InSe, sheet, -2% biaxial strain in its plane
functional: PET-OMat-S (machine-learned potential)
energy difference ΔE with respect to the unstrained lattice: 5.848 meV atom⁻¹
average in-plane stress σ$_{2D}$ (+ tensile, − compressive): -1.344 N/m

Sc2Al3BN6 (space group Cm)
functional: PET-MAD-S 1.6 (machine-learned potential)
remark: without LO-TO splitting
maximum zone-center phonon frequency (no LO-TO splitting): 888 cm-1

bcc Ba
functional: PET-OMAD-S (machine-learned potential)
isotropic aggregate V$_P$: 1.932 km/s
polycrystalline shear wave velocity: 1.179 km/s
Debye temperature from elastic constants: 99.95 K
expt.: longitudinal speed of sound = 2080 m/s (bcc, 293 K), transverse speed of sound = 1160 m/s (295 K), Debye temperature = 110 K (approximate value)

CuI (space group P3m1, trigonal), under biaxial strain of -2% in the (0001) plane
functional: r2SCAN+D3(BJ)
strain perpendicular to the (0001) plane: 0.860 %

Cd$_2$SeTe (space group R3m, rhombohedral), -3.6% (0001) biaxial strain, out-of-plane dimension fixed
functional: GGA-PBEsol
average of the two in-plane principal stresses (tension taken as positive): -4.418 GPa

Rb$_2$MnVF$_8$ (space group P2/c, monoclinic)
functional: PBE+U
magnetic moment: 0.5 μB/atom

wurtzite SiGe, -4.5% [11$\bar{2}$0] uniaxial strain
functional: PET-OMAD-S (machine-learned potential)
atomic volume: 21 Å3/atom

LaAsS$_3$ (space group P2$_1$/m, monoclinic)
functional: AM05
remark: doubtful: it includes the strain energy of another functional's geometry
formation energy: -1.2 eV per atom

NbAsP (space group Cm, monoclinic), -2.25% axial strain along [010] at fixed cross-section
functional: GGA-PBEsol
average nearest-neighbor distance: 2.501 Å
distance from arsenic to the closest atom in its first coordination shell: 2.398 Å
longest As–neighbour distance in the first coordination sphere: 3.324 Å

orthorhombic tridymite (SiO$_2$) (space group C222$_1$, orthorhombic)
functional: revPBE+D3(BJ)
remark: doubtful
hole eff. mass (directional harmonic avg.): 2.401 m_e

Ga$_4$Se$_3$S, freestanding sheet
functional: GGA-PBE
remark: doubtful
E$_{vac}$ − E$_{CBM}$: 4.0 eV

SnZnO$_2$ (space group P4mm, tetragonal)
functional: rVV10
atomic volume: 17 Å3/atom

Cd$_2$Sc$_2$InGaO$_8$ (space group C2/m, monoclinic)
functional: SCAN
remark: doubtful
hole eff. mass (directional harmonic avg.): 1.609 m_e

BeCu$_2$ (space group Fd$\bar{3}$m, cubic)
functional: GGA-PBE
atomic volume: 12 Å3/atom

Y$_2$ScInN$_4$ (space group R3m, rhombohedral)
functional: SevenNet-0+D3(BJ) (machine-learned potential)
formation energy: -1.4 eV per atom

MnFe$_2$Co$_8$Ni (space group Cmm2, orthorhombic), under biaxial strain of -1.2% in the (001) plane
functional: GGA-PBE
mean density of states in a window of roughly ±0.4 eV centred on E$_F$: 1.191 states/eV per atom
spin polarization P close to the Fermi level: -41.47 %
max. atomic spin moment m$_s$: 2.822 Bohr magnetons
energy difference ΔE with respect to the unstrained lattice: 2.254 meV atom⁻¹
average of the two in-plane principal stresses (tension taken as positive): -2.704 GPa

FePd (space group R$\bar{3}$m, rhombohedral), ISPIN = 1
functional: GGA-PBE
mean density of states in a window of roughly ±0.4 eV centred on E$_F$: 2.169 states/eV per atom
E − E$_{FM}$ (reference started ferromagnetic): 742.0 meV per Fe atom

GdOBr (space group P4/nmm, tetragonal), -3% (001) biaxial strain, out-of-plane dimension fixed
functional: TPSS
max. atomic spin moment m$_s$: 6.693 Bohr magnetons

ZrVF6 (space group Fm-3m)
functional: r²SCAN
magnetic moment: 0.4 μB/atom

Ce$_2$MnN$_2$Cl$_2$ (space group I4/mmm, tetragonal), +3% axial strain along [001] at fixed cross-section
functional: GGA-PBEsol
remark: doubtful
max. atomic spin moment m$_s$: 0.512 Bohr magnetons

CuAu-I ordered InGaAs$_2$ (space group P$\bar{4}$m2, tetragonal), under biaxial strain of +1.5% in the (001) plane
functional: GGA-PBE
remark: without LO-TO splitting
maximum zone-center phonon frequency (no LO-TO splitting): 217 cm-1

Ni$_4$Al$_2$BiSb (space group Pm, monoclinic), +1% [001] uniaxial strain
functional: GGA-PBE
mean density of states in a window of roughly ±0.2 eV centred on E$_F$: 0.417 states/eV per atom

Co2N3 (space group P-3m1)
functional: r²SCAN
mean density of states in a window of roughly ±0.2 eV centred on E$_F$: 0.780 states/eV per atom
spin polarization P close to the Fermi level: -40.34 %
max. atomic spin moment m$_s$: 1.486 Bohr magnetons

IrRh2Sn (space group I4/mmm), +2.4% uniaxial strain along [001]
functional: GGA-PBE
mean density of states in a window of roughly ±0.2 eV centred on E$_F$: 1.261 states/eV per atom
mean Fermi velocity ⟨v$_F$⟩: 2.094 10⁵ m/s
energy difference ΔE with respect to the unstrained lattice: 5.681 meV atom⁻¹
uniaxial stress (+ tensile, − compressive): 4.875 GPa

CuZnCr4O8 (space group I-4m2), +3.6% biaxial strain in the (100) plane
functional: DFT-LDA
computed bandgap energy: 0.0 eV

CaCl$_2$ (space group Fm$\bar{3}$m, cubic)
functional: PBE0@PBE
computed lowest direct band-gap energy E$_{dir}$: 7.176 eV
expt.: CaCl2 (Pnnm): band gap = 10.5 eV (single crystal, XPS and quantum yield)

Mn$_2$CoPd (space group P4/mmm, tetragonal)
functional: DFT-LDA
remark: doubtful
magnetic moment: 2.3 μB/atom

HfMoN$_2$ (space group P$\bar{3}$m1, trigonal)
functional: PET-OMat-S (machine-learned potential)
stiffness matrix element C44: 191.7 GPa
Poisson's ratio (Hill): 0.262
isotropic aggregate V$_P$: 6.500 km/s
polycrystalline shear wave velocity: 3.693 km/s
Debye temperature from elastic constants: 549.0 K

MoSb (space group P63/mmc), on the lattice of CrSb
functional: GGA-PBEsol
average nearest-neighbor distance: 2.696 Å
average distance from the Mo site to its 8 nearest neighbors: 2.741 Å

Ge$_2$SSe (space group Pmn2$_1$, orthorhombic), at a pressure of 3 GPa
functional: PBE0@PBE
computed lowest direct band-gap energy E$_{dir}$: 2.215 eV
expt.: Ge2SSe (alloy, Pnma) at ambient pressure: smallest direct gap = 1.38 eV (polarised absorption and photoreflectance)

TaW (space group Cmmm, orthorhombic), under biaxial strain of -2.4% in the (100) plane
functional: GGA-PBEsol
mean density of states in a window of roughly ±0.2 eV centred on E$_F$: 0.645 states/eV per atom
mean Fermi velocity ⟨v$_F$⟩: 7.106 10⁵ m/s
energy difference ΔE with respect to the unstrained lattice: 24.55 meV atom⁻¹
average of the two in-plane principal stresses (tension taken as positive): -10.47 GPa

Ta3VO10 (space group Pm), at 15 GPa
functional: r2SCANh
computed bandgap energy: 2.7 eV